Simulation summary

compound, symmetry, functional, result, experiment
monoclinic Ti5Sr2Ba3O15, C2/m, DFT (PBE), lattice constant a 16.904 Å; lattice constant c 6.907 Å; cell angle β 105.79 degrees, -
Heusler AlVMn2, -, optB86b-vdW, lattice constant a 5.772 Å, a = 5.897 Å
hexagonal Zr5Ge3, P63/mcm, r2SCAN+rVV10, lattice constant a 8.064 Å; lattice constant c 5.595 Å, "a = 8.049, c = 5.613 Å (hexagonal Mn5Si3-type, powder, XRD Rietveld refinement)"
orthorhombic SmAlO3 (samarium monoaluminate), Pnma, B3LYP, lattice constant a 5.358 Å; lattice constant b 7.529 Å; lattice constant c 5.311 Å, "a = 5.29, b = 7.474, c = 5.291 Å (diffraction, on the paper's own axes)"
monoclinic thorium dicarbide, -, BLYP, lattice constant a 6.833 Å; lattice constant b 4.327 Å; lattice constant c 6.874 Å; cell angle β 103.34 degrees, "a = 6.691, b = 4.231, c = 6.744 Å (monoclinic C2/c, powder, on the paper's own axes)"
mixed-valence perovskite AuCsBr3, -, DFT (PBEsol), lattice constant a 7.648 Å; lattice constant c 11.271 Å, "a = 7.759, c = 11.308 Å (tetragonal distorted perovskite, powder X-ray diffraction)"
scheelite-type strontium tungsten oxide, -, HSEsol, lattice constant a 5.387 Å; lattice constant c 11.773 Å, "a = 5.4, c = 11.91 Å (scheelite type)"
stannite copper cadmium tin selenide, I-42m, HSEsol, lattice constant a 5.806 Å; lattice constant c 11.348 Å, a = 5.832 Å (tetragonal)
rock-salt HfN, Fm-3m, B3LYP, lattice constant a 4.562 Å, a = 4.52 Å (experimental value quoted from Structure Reports)
α-trizinc diphosphide, -, revTPSS, lattice constant a 8.007 Å; lattice constant c 11.255 Å, "a = 8.097, c = 11.45 Å (tetragonal)"
monoclinic PbAg7P3S12, P21/c, optB86b-vdW, lattice constant a 10.806 Å; lattice constant b 9.769 Å; lattice constant c 21.224 Å; cell angle β 118.94 degrees, -
orthorhombic IrSe2 (iridium(IV) selenide), Pnma, B3LYP, lattice constant a 21.388 Å; lattice constant b 3.812 Å; lattice constant c 6.070 Å, "a = 20.94, b = 3.74, c = 5.93 Å (diffraction, on the paper's own axes)"